DFT results

Crystal	Symmetry	Case	Method	Remark	Average volume per atom [Å³ per atom]	measured
Hg5S3Se2	No. 160	-	LDA	-	26	-
MnFeCo2Ni4	No. 25	-	PET-OMat-S (machine-learned potential)	-	11	-
YSc2In2N5	No. 160	-	PBE	-	13	-
In2PAs	Pmn21	-	PBEsol	-	27	-
2H-SiC	P63mc	-	SCAN	-	10	volume = 10.34 Å³/atom (diffraction)
Y3Sc4GaN8	Pm	-	PET-OMat-S (machine-learned potential)	-	13	-
In2CdMnCl6	No. 146	-	MACE-MPA-0 (machine-learned potential)	doubtful: it relaxed to a cell whose proportions differ from the given one's by over 8%	32	-
Al2NP	R3m	Pm order with 50% unlike pairs	r2SCAN	-	15	-
SnSi5C4Ge2	No. 156	-2.4% strain applied along the [1-100] axis	PBE	-	14	-
Li	No. 225	-	PBEsol	doubtful: the k-mesh, or the interpolation on it, may be too coarse	20	volume = 21.35 Å³/atom (diffraction)
GeBi4Te7	No. 164	(0001) in-plane biaxial strain of +1%	vdW-DF-cx	-	34	-
Hf4Mo2BN	No. 164	-	MACE-MPA-0 (machine-learned potential)	-	16	-